Simulation summary

Sr(BF4)2 [I4/m] was studied in r2SCAN+rVV10, where its volumetric elastic modulus equals 20 GPa, its shear modulus equals 13 GPa and its modulus of elasticity equals 32 GPa. Within r²SCAN, Ti2CN [R-3m] is found to have a volumetric elastic modulus of 281 GPa, a shear modulus of 208 GPa and a modulus of elasticity of 501 GPa. In experiments on Ti2CN (alloy, Fm-3m), the Young's modulus is 430 GPa (sound velocity).